Simulation summary

| compound | symmetry | system | theory | average volume per atom [A^3/atom] | expt. |
|---|---|---|---|---|---|
| cubic SrTiO3 | Pm-3m | at 6 GPa | PET-MAD-S 1.6+D3(BJ) (machine-learned potential) | 11.4 | SrTiO3 (Pm-3m) at ambient pressure: volume = 11.85 Å³/atom (diffraction) |
| Al1 Co1 Ni1 | Cm, #8 | +1% (001) biaxial strain | PET-OMat-S (machine-learned potential) | 11.7 | - |